{"compound": "Cu2HgBrCl2I", "space_group": "P1, #1", "system": "+1.6% biaxial strain in the (001) plane", "method": "GFN1-xTB (tight binding)", "E_strain [meV/atom]": 1.154, "average of the two in-plane principal stresses (tension taken as positive) [GPa]": 0.404}
{"compound": "VNi", "space_group": "P21/m", "system": "-0.8% uniaxial strain along [010]", "method": "GGA-PBEsol", "density of states N(E) averaged over approximately EF ± 0.2 eV [states/eV per atom]": 1.219, "⟨vF⟩ [10⁵ m/s]": 2.496, "E_strain [meV/atom]": 0.703, "uniaxial stress (+ tensile, − compressive) [GPa]": -2.546}
{"compound": "LiSrSb", "space_group": "P-6m2, #187", "method": "CAM-B3LYP", "calculated band gap [eV]": 3.3}
{"compound": "Co3NiSi4", "space_group": "R3, #146", "method": "GGA-PBEsol", "electrical resistivity at 300 K [uOhm cm]": 27}
{"compound": "PdIn2", "space_group": "I4/mcm, #140", "method": "WC", "minimum optical phonon frequency ω_min at the Γ point (imaginary modes negative) [cm⁻¹]": 74.76}
{"compound": "Ag5Cu", "space_group": "Pmmm, #47", "method": "PET-MAD-S 1.6 (machine-learned potential)", "average volume per atom [Å3/atom]": 16}
{"compound": "LiScAuGa", "space_group": "F-43m", "method": "r²SCAN", "average volume per atom [Å3/atom]": 16}
{"compound": "Sr2PtZnN", "space_group": "P4/mmm", "method": "HSE06", "average volume per atom [Å3/atom]": 23}
{"compound": "Ag3Al5", "space_group": "Cmm2, #35", "method": "EAM (force field)", "minimum optical phonon frequency ω_min at the Γ point (imaginary modes negative) [cm⁻¹]": 73.17}
{"compound": "GeSi5", "space_group": "Imm2, #44", "system": "-1.5% uniaxial strain along [010]", "method": "LAK", "calculated band gap [eV]": 1.0}
{"compound": "Sr2IrO3", "space_group": "Immm, #71", "method": "GGA-PBEsol", "minimum optical phonon frequency ω_min at the Γ point (imaginary modes negative) [cm⁻¹]": 113.8}
{"compound": "Ti2Pt3", "space_group": "C2/m", "method": "GGA-PBEsol", "average volume per atom [Å3/atom]": 15}
{"compound": "hafnium germanate", "space_group": "I41/amd, #141", "method": "r²SCAN", "bulk modulus K [GPa]": 226, "experiment": "HfGeO4 (I41/a): bulk modulus = 242 GPa (high-pressure angle-dispersive powder X-ray diffraction)"}
{"compound": "CoNiTe2O2", "space_group": "P4mm, #99", "method": "r²SCAN", "net spin moment [μB/atom]": 0.2}
{"compound": "MnFe2Ni", "space_group": "R-3m, #166", "method": "rev-vdW-DF2", "remark": "doubtful: it includes the strain energy of another functional's geometry", "ΔEf [eV per atom]": 0.2}
{"compound": "NbCdBr4", "space_group": "C2/m, #12", "system": "on the lattice of NbCdI4", "method": "HISS+SOC", "calculated band gap [eV]": 0.0}
{"compound": "CaPd2PSb", "space_group": "I4mm, #107", "method": "GGA-PBEsol", "elastic modulus C33 [GPa]": 147.3, "elastic modulus C44 [GPa]": 32.92, "direction-averaged Drude plasma frequency [eV]": 4.788, "ab-plane unscreened plasma frequency [eV]": 4.358, "intraband plasma frequency ωp (E ∥ c) [eV]": 5.549, "direction-averaged ρλ [10⁻¹⁶ Ω m²]": 15.03}
{"compound": "BaNi2Cd", "space_group": "R-3m, #166", "system": "on the lattice of BaRh2Cd", "method": "rMS-RPBEl", "calculated band gap [eV]": 0.0}
{"compound": "CuHg2BS4", "space_group": "I-4, #82", "system": "-0.75% uniaxial strain along [100]", "method": "HSE06", "calculated band gap [eV]": 1.3}
{"compound": "TaNO", "space_group": "C2/m", "method": "r²SCAN", "average volume per atom [Å3/atom]": 13, "experiment": "volume = 13.51 Å³/atom (diffraction)"}
{"compound": "Ti2ZrNi4Sb4", "space_group": "I-42m, #121", "system": "+4.5% shear strain between [100] and [001]", "method": "HSE06", "calculated minimum direct energy gap [eV]": 1.337, "E_strain [meV/atom]": 7.845, "shear stress [GPa]": 2.986}
{"compound": "2H-tungsten(IV) selenide", "system": "+6.75% shear strain between [1-100] and [11-20]", "method": "GFN1-xTB (tight binding)", "minimum optical phonon frequency ω_min at the Γ point (imaginary modes negative) [cm⁻¹]": 21.52}
{"compound": "CoCu2Ni", "space_group": "C2/m", "method": "HSE03", "remark": "doubtful: the run may have ended in a false, metastable or unconverged electronic or spin state", "ω_max(Γ) of the simulation cell [cm⁻¹]": 268.6}
{"compound": "Bi2In2STe5", "space_group": "R3m, #160", "method": "HISS", "calculated minimum direct energy gap [eV]": 1.278}